DFT results

- In4Sb3P (space group Cm, No. 8), -1% [001] uniaxial strain: SevenNet-l3i5 (machine-learned potential) energy relative to the unstrained cell 0.486 meV/atom, uniaxial stress, positive in tension -0.447 GPa
- NaLiCdTiO4 (space group I-4), +3% biaxial strain in the (001) plane: LMBJ calculated band gap 5.41 eV
- As2STeSe (space group P2/m, No. 10): r2SCAN (remark: doubtful: it includes the strain energy of another functional's geometry) formation energy -0.06 eV per atom
- Heusler GdCu2In: HSE06 lowest optical phonon at the zone centre (negative if imaginary) 105.4 cm⁻¹
- Ag8InSn3 (space group Imm2, No. 44): r²SCAN+SOC (remark: doubtful: it includes the strain energy of another functional's geometry) energy of mixing from Ag2In and Ag2Sn in the Cmcm structure -6.677 meV/atom
- CoAsO4 (space group C2/m), +2.4% biaxial strain in the (100) plane, other dimensions held: rVV10 (remark: without LO-TO splitting) highest zone-center phonon frequency 598 cm⁻¹
- KRbLaYTeS3 (space group Pm, No. 6): LDA (remark: doubtful) mean electron effective mass 0.48 electron masses
- RbCaSb (space group P4/nmm, No. 129): r2SCAN calculated band gap 2.04 eV
- VTi3C4 (space group I4/mmm, No. 139): PET-MAD-S 1.6 (machine-learned potential) shear modulus (Hill average) 168.4 GPa, Young's modulus (Hill average) 411.2 GPa, elastic constant C11 523.3 GPa, elastic constant C12 109.4 GPa, elastic constant C13 106.4 GPa, elastic constant C33 520.9 GPa
- BaScAu2 (space group P4/mmm, No. 123): r2SCAN density 9.768 g/cm³, mean distance to the nearest neighbour 3.051 Å, lattice constant a 3.549 Å, lattice constant c 7.775 Å, mean distance from the Sc site to its 8 nearest neighbours 2.903 Å
- HfSeH2 (space group R-3m, No. 166): rVV10 formation energy -0.71 eV per atom
- Cu2MgSiS4 (space group I-42m, No. 121): LDA calculated smallest direct gap 1.738 eV [lab value: Cu2MgSiS4 (Pmn21): optical gap 3.2 eV (at an unstated temperature, by diffuse reflectance)]